DFT results

| formula | space group | system | method | remark | result | lab value |
|---|---|---|---|---|---|---|
| InB3N4 | Amm2 | +1.5% biaxial strain in the (010) plane | DFT (PBEsol) | - | calculated smallest direct gap 0.935 eV | - |
| nickel monoaluminide (NiAl) | No. 166 | - | PET-OMat-S (machine-learned potential) | - | bulk modulus 136 GPa | NiAl (Pm-3m): bulk modulus 158 GPa |
| trisilver arsenate (Ag$_3$AsO$_4$) | No. 218 | -1% (001) biaxial strain | DFT (r2SCAN) | - | crystallographic density D$_x$ 6.666 g/cm^3; average nearest-neighbour interatomic distance 1.950 Å; shortest O nearest-neighbour distance 1.710 Å; longest O–X distance (X = first-shell neighbor) 1.710 Å; strain component in the direction normal to (001) 1.359 % | unstrained Ag3AsO4 (P-43n): density 6.66 g/cm³ (298 K) |
| CdI2-type hafnium(IV) sulfide | - | - | r2SCAN+D3(BJ) | - | cell volume per atom 22.2 Å³/atom | - |
| InGaAs2 | Fd-3m | - | DFT (r2SCAN) | - | density of states within about 0.4 eV of the Fermi energy 0.518 states/eV per atom; relative energy vs. P4/mmm ordering -29.07 meV atom⁻¹ | - |
| CuMgRuTa | No. 216 | - | TASK | - | density of states within about 0.4 eV of the Fermi energy 0.601 states/eV per atom | - |
| C$_{13}$H$_{10}$N$_4$Te$_5$ | No. 5 | - | HSE06+D3(BJ) | - | calculated smallest direct gap 2.008 eV; hole effective mass (harmonic mean over directions) 1.182 mₑ | - |
| BaSrAl2F10 | C2 | on the lattice of BaSrGa2F10 | hybrid DFT (HSE06) | - | m$_e$* 0.55 mₑ | - |
| SnBi3O7 | C2221 | - | DFT (PBEsol) | doubtful: the average over energy may be far from the value at the Fermi level itself, and can even change the other way | density of states within about 0.4 eV of the Fermi energy 0.300 states/eV per atom | - |
| AsAu$_2$Cu | No. 123 | - | DFT (r2SCAN) | - | E$_{form}$ 0.14 eV atom⁻¹ | - |
| Ca$_3$LaS$_4$ | No. 65 | - | vdW-DF2 | - | density of states within about 0.2 eV of the Fermi energy 0.271 states/eV per atom | - |
| Al$_2$Mo$_2$Ti | No. 127 | - | DFT (r2SCAN) | - | calculated band gap E$_g$ 0.00 eV | - |
| FeMn$_8$RuTi$_{10}$ | No. 139 | - | DFT (r2SCAN) | doubtful | cell volume per atom 13.7 Å³/atom | - |
| C$_4$H$_5$BrClN$_3$ | No. 2 | +4.5% (001) biaxial strain | rVV10 | - | strain energy 3.150 meV atom⁻¹; mean biaxial stress (tension positive) 0.742 GPa | - |
| Al$_3$GaP$_7$Y$_3$ | No. 160 | - | DFT (r2SCAN) | - | cell volume per atom 24.6 Å³/atom | - |
| strontium diiodide (SrI$_2$) | No. 194 | - | DFT (r2SCAN) | - | cell volume per atom 39.2 Å³/atom | SrI2 (Pbca): volume 41.45 Å³/atom (diffraction) |
| Au$_3$MgMn | No. 11 | in the unit cell of MnAu$_3$Al | r2SCAN+rVV10 | - | density of states within about 0.2 eV of the Fermi energy 0.343 states/eV per atom; spin polarisation near the Fermi level -20.09 %; maximum atom-resolved spin moment 4.219 μ_B | - |
| FrK$_2$NbO$_4$ | No. 121 | - | PET-MAD-S 1.6 (machine-learned potential) | - | shear modulus (VRH average) 9.45 GPa; isotropic Young's modulus in the Voigt–Reuss–Hill (VRH) scheme 26.02 GPa; c$_{11}$ 70.82 GPa; c$_{12}$ 21.86 GPa; c$_{13}$ 25.39 GPa; c$_{33}$ 39.52 GPa | - |
| B$_6$ScV$_2$ | No. 191 | P6/mmm-ordered, unlike-pair fraction 50% | OFR2 | - | density of states within about 0.4 eV of the Fermi energy 0.316 states/eV per atom | - |
| ordered MnSn$_{0.5}$Ge$_{0.5}$ | No. 107 | +1% (001) biaxial strain | DFT (PBEsol) | - | density of states within about 0.2 eV of the Fermi energy 0.637 states/eV per atom; average band velocity magnitude at E$_F$ 1.367 10⁵ m/s; strain energy 2.624 meV atom⁻¹; mean biaxial stress (tension positive) 2.668 GPa | - |
| Cd$_2$O$_5$U | No. 15 | (001) biaxial strain, ε$_∥$ = +3%, ε$_⊥$ = 0 | DFT (PBEsol) | - | lowest optical phonon frequency at Γ (imaginary shown as negative) 43.50 1/cm; mean clamped-ion dielectric constant 5.014; directionally averaged long-wavelength refractive index 2.239 | - |
| C$_{10}$H$_6$I$_6$N$_2$O$_2$ | No. 2 | - | evGW0@PBEsol | - | calculated smallest direct gap 2.916 eV | - |
| HfS$_2$SnTe$_2$ | No. 74 | - | rev-vdW-DF2 | without LO-TO splitting | maximum zone-center phonon frequency (no LO-TO splitting) 290 1/cm | - |
| C$_4$NbZr$_4$ | No. 87 | - | HSE12s | - | cell volume per atom 13.9 Å³/atom | - |
| AlGa$_3$PSb$_3$ | No. 160 | - | DFT (PBEsol) | - | cell volume per atom 26.6 Å³/atom | - |
| BiGeTe$_3$ | No. 148 | - | B1WC | - | calculated band gap E$_g$ 1.01 eV | - |
| Cl$_5$HSi$_2$ | No. 14 | - | PBE0 | - | calculated band gap E$_g$ 6.87 eV | - |
| C$_7$Si$_4$Ti$_3$ | No. 160 | +1.6% (0001) biaxial strain | DFT (PBEsol) | doubtful | hole effective mass (harmonic mean over directions) 0.778 mₑ | - |
| Co$_2$PtV$_3$ | No. 123 | in the unit cell of V$_3$Rh$_2$Pt | DFT (r2SCAN) | - | average nearest-neighbour interatomic distance 2.615 Å; ⟨d⟩ from the Co site to its 12 NNs 2.634 Å | - |
| Pt2AlSi | P21/m | - | r2SCAN-L | - | calculated band gap E$_g$ 0.00 eV | - |
| AlAsSSe$_3$ | No. 1 | ε_[010] = +1.6%, uniaxial | hybrid DFT (HSE06) | - | longest As–X distance (X = first-shell neighbor) 2.331 Å; strain averaged over the two transverse directions -0.293 % | - |
| LaGaO3 | Pm-3m | - | DFT (PBEsol) | - | m$_e$* 0.56 mₑ | - |